DFT results

Within optPBE-vdW, L12 Pd3Ti in Pm-3m ((111) biaxial strain, ε = -2%) is found to have a volume of 14.8 Å³/atom. When unstrained Pd3Ti (Pm-3m) is measured, the volume is 13.94 Å³/atom (diffraction).
tetragonal Ga2SbBi in P-4m2 was studied in PET-OMAD-S (machine-learned potential), where its volume equals 30.0 Å³/atom.
Within DFT (PBEsol), RbMgAgTe2 in Cmme is found to have a volume of 33.1 Å³/atom.
Within PET-OMat-S (machine-learned potential), tetragonal Nb3W4Mo intermetallic in I4/mmm (I4/mmm site ordering, fraction of unlike pairs = 50%) is found to have a volume of 16.8 Å³/atom.
Within EAM (force field), monoclinic Pd3Ni7 intermetallic in C2/m is found to have a volume of 12.3 Å³/atom.
LiSr2AgP2 in Pmma was studied in PET-OMat-S (machine-learned potential), where its volume equals 23.1 Å³/atom.
MgSc4Co5 in P4/mmm was studied in r2SCAN meta-GGA, where its volume equals 14.6 Å³/atom.
orthorhombic FeMnNi3 intermetallic in Cmcm (under 7.5 GPa) was studied in DFT (PBEsol) (remark: doubtful: it relaxed to a cell whose proportions differ from the given one's by over 8%), where its volume equals 10.2 Å³/atom.
Within HSE06 hybrid DFT, tetragonal MoMn2Al5 intermetallic in I4/mmm (remark: doubtful) is found to have a volume of 14.8 Å³/atom.
Within DFT (PBEsol), monoclinic In2Ti2O7 (indium titanium oxide) in C2/m ((001) biaxial strain, ε = +1%) is found to have a volume of 13.8 Å³/atom.
orthorhombic NbSn2 intermetallic in Fddd ((001) biaxial strain, ε = -0.8%) was studied in DFT (PBEsol), where its volume equals 21.7 Å³/atom. When unstrained NbSn2 (Fddd) is measured, the volume is 22.12 Å³/atom (diffraction).
Ba2AuAg3Ge4 in P-4m2 (at 6 GPa) was studied in PET-OMat-S (machine-learned potential), where its volume equals 21.8 Å³/atom.
NbCu2Co in P4/mmm was studied in r2SCAN meta-GGA, where its volume equals 12.8 Å³/atom.
monoclinic SOCl2 in P21/c (under 2 GPa) was studied in r2SCAN+D3(BJ), where its volume equals 20.2 Å³/atom.
Within PET-MAD-S 1.6 (machine-learned potential), Cs2K2HfS4 in C222 is found to have a volume of 44.5 Å³/atom.
Within r2SCAN meta-GGA, tetragonal Fe2PtAl3 intermetallic in P4/mmm is found to have a volume of 12.3 Å³/atom.
Within PET-OMat-S (machine-learned potential), hexagonal Ni3AuIn2 intermetallic in P6/mmm ((0001) biaxial strain, ε = -2.4%) is found to have a volume of 16.7 Å³/atom.
orthorhombic Gd2NiZn3 intermetallic in Pmm2 was studied in DFT (PBEsol), where its volume equals 18.9 Å³/atom.
Within PET-OMat-S (machine-learned potential), orthorhombic CdSnSb2 (cadmium tin antimonide) in Amm2 is found to have a volume of 36.5 Å³/atom.
Within r2SCAN meta-GGA, orthorhombic AgLuSrSSe2 in Cmcm is found to have a volume of 24.0 Å³/atom.
Cs2TcFCl5 in I4mm was studied in r2SCAN+SOC, where its volume equals 29.6 Å³/atom.
hexagonal ZrCo3B2 (zirconium cobalt boride) in P6/mmm was studied in r2SCAN meta-GGA, where its volume equals 10.1 Å³/atom. When ZrCo3B2 (P6/mmm) is measured, the volume is 10.39 Å³/atom (diffraction).
rhombohedral InBiSe2 (indium bismuth selenide) in R3m (uniaxial strain ∥ [1-100]: +1%) was studied in rVV10, where its volume equals 30.7 Å³/atom.
Ti3MoC3N in R3m (-2.25% biaxial strain in the (10-10) plane) was studied in PET-MAD-S 1.6 (machine-learned potential), where its volume equals 9.8 Å³/atom.
Within DFT (PBEsol), triclinic GaSe2 (gallium selenide) in P1 (uniaxial strain ∥ [100]: +2.4%) is found to have a volume of 24.3 Å³/atom.
Within HSE06 hybrid DFT, trigonal Li2SnF6 (lithium tin fluoride) in P-31m is found to have a volume of 10.9 Å³/atom.
Within rVV10, monoclinic C4H8N2S2 in C2/c is found to have a volume of 9.4 Å³/atom. As measured, it has a volume of 9.57 Å³/atom (273 K, diffraction).
NaCl-type HfC was studied in SCAN, where its volume equals 12.3 Å³/atom.
Within PET-OMat-S (machine-learned potential), orthorhombic Nb4ReMo intermetallic in Cmmm (under 6 GPa) is found to have a volume of 16.8 Å³/atom.
Within DFT (PBEsol), tetragonal FeTlAl intermetallic in I4mm is found to have a volume of 16.2 Å³/atom.
Within MS-PBEl, cubic MnCo2Ge (manganese cobalt germanide) in Fm-3m ((001) biaxial strain, ε = -3%) is found to have a volume of 11.2 Å³/atom.
Within rev-vdW-DF2, triclinic TiZrHf4S2Se10 in P1 ((001) biaxial strain, ε = +3%) is found to have a volume of 25.1 Å³/atom.